Computed values

r2SCAN+U run on In2CrO5 (Pnma) finished: volume = 12 Å³ per atom
DFT-r2SCAN run on Au2RuO5 (Cmmm) finished: volume = 14 Å³ per atom
vdW-DF3-opt2 run on TiNbSe3 (P6322) finished: volume = 20 Å³ per atom
DFT-r2SCAN run on CuAuGe (I-4m2) finished: volume = 17 Å³ per atom
r2SCAN+U+rVV10 run on CuIr2O6 (C2/m) finished: volume = 11 Å³ per atom
r2SCAN+rVV10 run on NiCF6 (P21), spin-paired calculation finished: volume = 11 Å³ per atom
r2SCAN+rVV10 run on Y2GaP3 (P3m1) finished: volume = 22 Å³ per atom
r2SCAN+rVV10 run on YIF8 (P-1) finished: volume = 14 Å³ per atom
DFT-HSE06 run on alpha-Sr2VO4 (I4/mmm) finished: volume = 13 Å³ per atom; vs observed: volume = 13.22 Å³/atom (diffraction)
DFT-r2SCAN run on SrScCoRuAg (Pmc21) finished: volume = 21 Å³ per atom
DFT-r2SCAN run on Sc3NbFe6Al2 (P3m1) finished: volume = 15 Å³ per atom
DFT-r2SCAN run on Li4O3 (R3m) finished: volume = 8 Å³ per atom
r2SCAN+rVV10 run on GeWO5 (P21) finished: volume = 10 Å³ per atom
DFT-r2SCAN run on hcp W finished: volume = 16 Å³ per atom; vs observed: W (Im-3m): volume = 15.85 Å³/atom (diffraction)
DFT-r2SCAN run on CsClO4 (I-4) finished: volume = 19 Å³ per atom; vs observed: CsClO4 (F-43m): volume = 21.01 Å³/atom (diffraction)
DFT-r2SCAN run on InGaRu2O6 (R32) finished: volume = 11 Å³ per atom
DFT-r2SCAN run on Al3NbO6 (Cmcm), spin-paired calculation finished: volume = 10 Å³ per atom
DFT-r2SCAN run on Ni4Pt3 (R-3m) finished: volume = 13 Å³ per atom
r2SCAN+U run on Ni2Al2O5 (Pmma) finished: volume = 9 Å³ per atom
r2SCAN+rVV10 run on MnRh3Sb4 (Pbam) finished: volume = 20 Å³ per atom
r2SCAN+U+rVV10 run on NaNi3O6 (Cmcm) finished: volume = 11 Å³ per atom
r2SCAN+U run on Pt2CrTiO6 (Cmmm) finished: volume = 11 Å³ per atom
DFT-r2SCAN run on Ge2IrO6 (Pbcn) finished: volume = 10 Å³ per atom
r2SCAN+rVV10 run on MnV4Te4 (Cm) finished: volume = 22 Å³ per atom